Simulation summary

## Si2N2IBr in Pc
r²SCAN+rVV10 results
ω_max(Γ) without LO-TO splitting: 966 cm^-1
phonon frequency ω of the strongest Raman-active mode with 120 < ω < 400 cm⁻¹: 146 cm^-1
dS/dΩ of the strongest Raman line within 120–400 cm⁻¹: 432.2 10⁻⁹ per cm and steradian
total Raman scattering efficiency in the 120–400 cm⁻¹ range (excluding LO modes): 668.5 10⁻⁹ per cm and steradian
integrated intensity of the strongest Raman peak between 120 and 400 cm⁻¹ relative to the whole spectrum: 34 %

## Si2SBr2 in Cmcm
hybrid DFT (HSE06) results
calculated lowest direct bandgap: 1.58 eV

## Bi2GeTe4 in R3m
rev-vdW-DF2 results
atomic volume: 32.6 Å3/atom
experiment: Bi2GeTe4 (R-3m): volume 29.61 Å³/atom (diffraction)

## Pd5HgIn4 in R-3m
time-dependent LDA results
main EELS peak energy (TDDFT): 19.2 eV

## AlTeBr3Cl4 in P213
r²SCAN+D4 results
mass density: 2.90 g/cm³
decomposition energy (negative if stable): 15 meV per atom

## RbYCdSe3 in Cmcm
hybrid DFT (HSE06) results
calculated band gap E_g: 3.00 eV

## K2Ba13S14 in I4/m
DFT (r2SCAN) results
atomic volume: 34.4 Å3/atom

## KAlSi2O6 in P21
DFT (r2SCAN) results
net spin moment: 0.00 μB/atom

## Nb6GeSb in Pm-3
DFT (r2SCAN) results
mass density: 8.79 g/cm³
decomposition energy (negative if stable): 40 meV per atom
cohesive energy: 5.96 eV/atom
electronic density of states at the Fermi level N(E_F): 1.23 per eV per atom

## Mg3Cu2Sn3 in Amm2
DFT (r2SCAN) results
formation enthalpy: -0.12 eV/atom

## ZnAl2As4 in Pna21, temperature: 300, bands: hse06, carriers: holes, doping: 19
AMSET (r²SCAN's bands fitted to HSE06's, with spin-orbit coupling) results
hole mobility at 300 K (AMSET): 172 cm²/(V s)
AMSET-calculated p-type mobility at 300 K along the axis with the second-highest mobility: 141 cm²/(V s)
POP share of the total hole scattering rate at 300 K (pure crystal): 93 %
inverse hole lifetime due to polar phonons in the impurity-free crystal at 300 K: 12.9 per ps
hole mobility at p = 10¹⁹ cm⁻³ and 300 K (AMSET): 94 cm²/(V s)
AMSET electrical conductivity at 300 K for a hole concentration of 10¹⁹ cm⁻³: 151 S/cm

## Rb3(NO2)Br2 in P1
r²SCAN+rVV10 results
mass density: 3.21 g/cm³
decomposition energy (negative if stable): 19 meV per atom
cohesive energy: 3.49 eV/atom

## Li3Sr2Cl7 in C2/m
DFT (PBEsol) results
formation enthalpy: -2.21 eV/atom

## Li2HgO2 in I4/mmm
TASK results
calculated E_g^dir − E_g (TASK): 0.67 eV

## Li2MgGe in F-43m
hybrid DFT (HSE06) results
formation enthalpy: -0.37 eV/atom

## LaRhP in P-6m2
isotropic Eliashberg theory in PBEsol results
isotropic Migdal–Eliashberg critical temperature: 10.8 K
experiment: LaRhP (I41md): superconducting temperature 2.5 K

## CrVO4 in Cmmm
DFT (r2SCAN) results
mass density: 4.82 g/cm³
decomposition energy (negative if stable): 69 meV per atom
cohesive energy: 5.68 eV/atom
electronic density of states at the Fermi level N(E_F): 0.33 per eV per atom

## NaCdPO4 in Pnma
r²SCAN+rVV10 results
mass density: 4.35 g/cm³
decomposition energy (negative if stable): -30 meV per atom
cohesive energy: 4.73 eV/atom

## NiSnS2Br2 in R-3m
r²SCAN+rVV10 results
energy separation between the highest and second-highest valence bands at the VBM k-point: 0.00 eV
closest approach in energy of the next band to the lowest conduction band in the vicinity of the CBM: 0.61 eV
closest approach in energy of the top valence band to the next lower band around the VBM: 0.00 eV

## Zr2PCl2 in R-3m
r²SCAN+rVV10 results
difference between the maximum and minimum plasma frequencies: 4.85 eV

## AlB2-type ZrB2 in P6/mmm
DFT (r2SCAN) results
atomic volume: 10.3 Å3/atom
experiment: volume 10.18 Å³/atom (diffraction)

## BaSnF5 in I4/mmm
DFT (r2SCAN) results
formation enthalpy: -3.28 eV/atom

## Tl3SrCl5 in Cm
r²SCAN+rVV10 results
atomic volume: 30.4 Å3/atom

## Cs3Nb(O2)4 in I-42m
r²SCAN+rVV10 results
mass density: 4.65 g/cm³
decomposition energy (negative if stable): 67 meV per atom
cohesive energy: 4.26 eV/atom